First-principles data

SnO, 2D sheet, +3% uniaxial strain along a shortest lattice vector, other dimensions held by LDA (VWN) → mean electron effective mass 0.44 electron masses
TiVSiGe [Pmm2], +2.4% biaxial strain in the (001) plane by GGA-PBE → lattice constant a 3.316 Å, lattice constant b 8.060 Å, lattice constant c 4.530 Å, density 5.473 g/cm³, mean distance to the nearest neighbour 2.625 Å, shortest distance from Ge to its first shell of neighbours 2.615 Å
MgLi₂ [Fd3̄m, No. 227], -1% biaxial strain in the (001) plane by GGA-PBE → density of states within about 0.2 eV of the Fermi level 0.524 states/eV per atom
Pb2HfTiO6 [P4mm] by GGA-PBEsol → hole mass (harmonic mean over directions) 0.520 m_e, energy relative to the P4/mmm structure -37.95 meV/atom
dhcp Fe by GGA-PBEsol (remark: doubtful) → volume 9.8 Å³ per atom [observed: Fe (Im-3m): volume 11.76 Å³/atom (298 K, diffraction)]
Cr₃Se₄ [C2/m, No. 12] by GGA-PBE → density of states within about 0.2 eV of the Fermi level 0.300 states/eV per atom, spin polarisation near the Fermi level 99.85 %, largest spin moment on one atom 3.903 μB [observed: ordered moment 3 μB (for Cr, 4.2 K, Cr II site)]
PbAl₂SnO₆ [Imm2, No. 44] by MACE-MPA-0+D3(BJ) (machine-learned potential) (remark: without LO-TO splitting) → highest zone-center phonon frequency 747 cm⁻¹
InGaNSb [Pmm2] by rSCAN (remark: doubtful: it includes the strain energy of another functional's geometry) → formation energy 0.04 eV per atom
wurtzite AlN [P63mc], +1.6% biaxial strain in the (10-10) plane by GGA-PBEsol → energy relative to the unstrained cell 6.414 meV/atom, mean in-plane stress, positive in tension 6.176 GPa
HfTi₅N₆ [C2/m, No. 12], -0.8% biaxial strain in the (010) plane by RPBE → density of states within about 0.4 eV of the Fermi level 0.432 states/eV per atom, energy relative to the unstrained cell 2.171 meV/atom, mean in-plane stress, positive in tension -4.387 GPa
PtPb₄ [P4/nbm, No. 125] by GGA-PBEsol → volume 26.7 Å³ per atom [observed: volume 26.55 Å³/atom (diffraction)]
TaVS₅ [Cmmm, No. 65] by LDA → density of states within about 0.4 eV of the Fermi level 0.604 states/eV per atom
ordered AlP₀.₈As₀.₂ [Imm2, No. 44], -3% uniaxial strain along [100], other dimensions held by GGA-PBEsol (remark: doubtful) → mean electronic relative permittivity 8.547, long-wavelength refractive index (mean over directions) 2.924
α-NiMoO₄ by PBE+U → net magnetic moment 0.33 μB per atom
TaWSe₄ [Pmmn, No. 59], +2% uniaxial strain along [001] by PBE+D3(BJ) → calculated band gap 0.00 eV
HfTi3Si4 [Pm], +2.4% uniaxial strain along [001] by GGA-PBEsol → density of states within about 0.2 eV of the Fermi level 0.306 states/eV per atom, energy relative to the unstrained cell 4.521 meV/atom, uniaxial stress, positive in tension 4.054 GPa
Na2CO3 [C2/m], -1.5% biaxial strain in the (001) plane by PBEsol+D3(BJ) → energy relative to the unstrained cell 1.996 meV/atom, mean in-plane stress, positive in tension -1.972 GPa
SnGeO4 [P2/c], +2% biaxial strain in the (001) plane by WC (remark: doubtful) → hole mass (harmonic mean over directions) 3.123 m_e
hexagonal WC [P6̄m2, No. 187], -1% biaxial strain in the (0001) plane by GGA-PBE → volume 10.4 Å³ per atom [observed: unstrained WC (P-6m2): volume 10.38 Å³/atom (300 K, diffraction)]
Ga6P4SbAs [Pm], -3.6% biaxial strain in the (001) plane, other dimensions held by GGA-PBEsol → mean distance to the nearest neighbour 2.327 Å, shortest distance from Sb to its first shell of neighbours 2.494 Å, longest distance from Sb to its first shell of neighbours 2.555 Å
MnNiSSe [Pmc21], +0.5% uniaxial strain along [100] by LDA → volume 16.5 Å³ per atom
YAP (YAlO₃), +1% uniaxial strain along [001] by GGA-PBEsol → volume 10.2 Å³ per atom [observed: unstrained YAlO3 (P63/mmc): volume 12.34 Å³/atom (diffraction)]
ordered Ga₀.₅In₁.₅O₃ [R3̄, No. 148] by SevenNet-l3i5 (machine-learned potential) → elastic constant C44 45.96 GPa, Poisson's ratio (Hill average) 0.296, longitudinal speed of sound in a polycrystal 5.514 km/s, transverse speed of sound in a polycrystal 2.968 km/s, elastic Debye temperature 420.0 K
CdMnTe₂ [Cm, No. 8], +2.25% shear strain between [100] and [010] by GGA-PBEsol → largest spin moment on one atom 4.116 μB, energy relative to the unstrained cell 0.651 meV/atom, shear stress 0.293 GPa
ordered GeS₀.₅Se₀.₅, 2D sheet by GGA-PBE → formation energy -0.20 eV per atom
RhCo₇ [C2/m, No. 12], +2% uniaxial strain along [001], other dimensions held by GGA-PBEsol → mean distance to the nearest neighbour 2.463 Å, shortest distance from Co to its first shell of neighbours 2.424 Å, longest distance from Co to its first shell of neighbours 2.561 Å
SiCO₄ [P4/nbm, No. 125] by LDA → mean electron effective mass 0.31 electron masses
Ga4Al3As7 [R3m] by GGA-PBEsol → volume 22.8 Å³ per atom
MnC₂O₆ [P2₁/c, No. 14], +1.2% biaxial strain in the (001) plane by PBE+D3(BJ) → largest spin moment on one atom 2.895 μB, energy relative to the unstrained cell -0.092 meV/atom, mean in-plane stress, positive in tension 0.166 GPa
PtPdSi [F-43m] by GGA-PBEsol → bulk modulus 207 GPa
TiSn₂Si₃O₁₂ [P2, No. 3], -1% biaxial strain in the (100) plane by GGA-PBEsol → energy relative to the unstrained cell 0.464 meV/atom, mean in-plane stress, positive in tension -0.476 GPa
Mn₆IrPd [P6̄m2, No. 187], -0.8% uniaxial strain along [0001] by PET-OMAD-S (machine-learned potential) → volume 11.3 Å³ per atom